crystal  symmetry  measured  method  remark  V/N [Å3/atom]
MgPd6Ag5  Cmmm  -  r2SCAN+D3(BJ)-ATM  -  15.8
tetragonal Co1 Ir2 Ru1  P4/mmm  -  MACE-MPA-0 (machine-learned potential)  -  13.6
Ta3GaN  Cmcm  -  DFT (r2SCAN)  -  14.3
Sr3Zn3Si2Ge  R32  -  optPBE-vdW  -  24.8
orthorhombic In2 S1 Si1 Te2  Fmm2  -  MACE-MPA-0 (machine-learned potential)  doubtful: it relaxed to a cell whose proportions differ from the given one's by over 8%  30.0
tetragonal Nb1 Te4  P4/mcc  volume 27.67 Å³/atom (diffraction)  DFT (r2SCAN)  -  30.2
rhombohedral Ga1 Ni1 O6 Sn2  R3  -  DFT (PBEsol)  -  11.4
SrSc2O4  Cmcm  -  MACE-MPA-0 (machine-learned potential)  -  12.9
HfNiGe  Pnma  -  DFT (r2SCAN)  -  15.1
tetragonal Cs1 Cu1 F3  P4/mbm  -  hybrid DFT (HSE06)  -  17.1
rhombohedral As2 Ba1 Cu4  R3̄m  volume 18.09 Å³/atom (diffraction)  DFT (r2SCAN)  -  17.9
orthorhombic Co1 Fe2  Fmmm  -  DFT (PBEsol)  -  11.0